| formula | space group | case | theory | remark | result | observed |
|---|---|---|---|---|---|---|
| indium(III) chloride | - | 2D sheet, fixed InBr3 cell | HSEsol | doubtful | directional harmonic mean hole mass ⟨1/m_h*⟩⁻¹ 5.778 mₑ | - |
| Ba2HO3V | Immm, orthorhombic | pressurized to 12 GPa | r2SCAN meta-GGA | - | volume per atom 14 Å^3/atom | - |
| Rb4ZnCdPbSn | Cm | - | GGA-PBEsol | - | formation enthalpy -0.1 eV per atom | - |
| Al2CuPS2 | I-4m2, tetragonal | - | r2SCAN meta-GGA | - | volume per atom 19 Å^3/atom | - |
| Mo3Ti4 | I4/mmm, tetragonal | fixed V4Mo3 cell | N12 | - | DOS within ~0.2 eV of E_F 1.401 states/eV per atom | - |
| Ag2Ni5 | I4/mmm, tetragonal | - | HSE06 hybrid DFT | doubtful: the cell isn't fully relaxed | calculated bandgap energy 0.0 eV | - |
| In3Ru | P42/mnm, tetragonal | under uniaxial strain of +1% in the [100] direction, other dimensions fixed | HSE06 hybrid DFT | - | calculated bandgap energy 0.6 eV | - |
| Cs4RbAgO2Se | P4/mmm | - | SevenNet-l3i5 (machine-learned potential) | without LO-TO splitting | maximum zone-center phonon frequency (no LO-TO splitting) 516 cm^-1 | - |
| antimony telluride | P-3m1, trigonal | uniaxially strained by +2% along [1-100] | r2SCAN+D3(BJ) | - | energy relative to the unstrained structure 2.298 meV per atom; σ_uniaxial (tensile > 0) 1.126 GPa | - |
| As5Ga4In | Cm, monoclinic | - | MACE-MPA-0 (machine-learned potential) | - | volume per atom 25 Å^3/atom | - |
| HLi2PS4 | P1, triclinic | uniaxially strained by -3% along [100] | HSE06 hybrid DFT | - | calculated bandgap energy 3.7 eV | - |
| Ca4MgTe5 | R-3m, rhombohedral | - | PET-OMat-S+D3(BJ) (machine-learned potential) | - | c44 33.91 GPa; isotropic Poisson ratio (VRH) 0.245; polycrystalline longitudinal elastic wave velocity v_l 4.122 km/s; shear sound speed (polycrystalline) 2.396 km/s; elastic Debye temperature θ_D 254.8 K | - |
| UV2 | Fd-3m, cubic | under uniaxial strain of +4.5% in the [001] direction, other dimensions fixed | GGA-PBEsol | - | DOS within ~0.2 eV of E_F 2.054 states/eV per atom; energy relative to the unstrained structure 22.20 meV per atom; σ_uniaxial (tensile > 0) 9.642 GPa | - |
| Au2Ge7La4Ni6Si | I-42m, tetragonal | -1% (001) biaxial strain | GGA-PBEsol | - | DOS within ~0.4 eV of E_F 0.555 states/eV per atom; energy relative to the unstrained structure 1.869 meV per atom; mean in-plane stress (negative in compression) -1.591 GPa | - |
| silicon phosphide | P63mc, hexagonal | - | r2SCAN+D3(BJ) | - | formation enthalpy 0.1 eV per atom | SiP (Cmc21): formation enthalpy = -61.9 kJ/mol, or -0.321 eV/atom (298 K) |
| BaIn2O4 | P21/m, monoclinic | +1.6% (100) biaxial strain | vdW-DF | - | calculated E_g^dir 2.265 eV | unstrained BaIn2O4 (monoclinic, P21/c): band gap = 2.8 eV (powder, diffuse reflectance) |
| AgIn3NiRh | Amm2, orthorhombic | - | GGA-PBEsol | - | volume per atom 17 Å^3/atom | - |
| Nb5Ga6 | Cmmm | - | PET-MAD-S 1.6 (machine-learned potential) | - | lowest Γ-point phonon frequency excluding acoustic modes (imaginary reported as negative) 45.98 cm^-1 | - |
| anti-K2NiF4-type Br2K4O | - | under uniaxial strain of +3% in the [110] direction, other dimensions fixed | vdW-DF-cx | doubtful | directional harmonic mean hole mass ⟨1/m_h*⟩⁻¹ 1.596 mₑ | - |
| HfNbS3Te | P3m1, trigonal | uniaxially strained by -0.75% along [1-100] | r2SCAN+rVV10 | - | average transverse strain 0.179 % | - |
| Sr6SnSiNF | F-43m | - | r2SCAN+SOC | - | formation enthalpy -1.2 eV per atom | - |
| CH8N4O4Se | P-1, triclinic | fixed CH8N4O4S cell | vdW-DF2 | - | calculated bandgap energy 4.2 eV | - |
| AgAlGeO4 | I-4, tetragonal | -2.4% (001) biaxial strain | r2SCAN meta-GGA | - | volume per atom 14 Å^3/atom | - |
| BaHSb | P1, triclinic | +3% biaxial (010) strain at constant perpendicular cell length | GGA-PBEsol | - | mean in-plane stress (negative in compression) 1.715 GPa | - |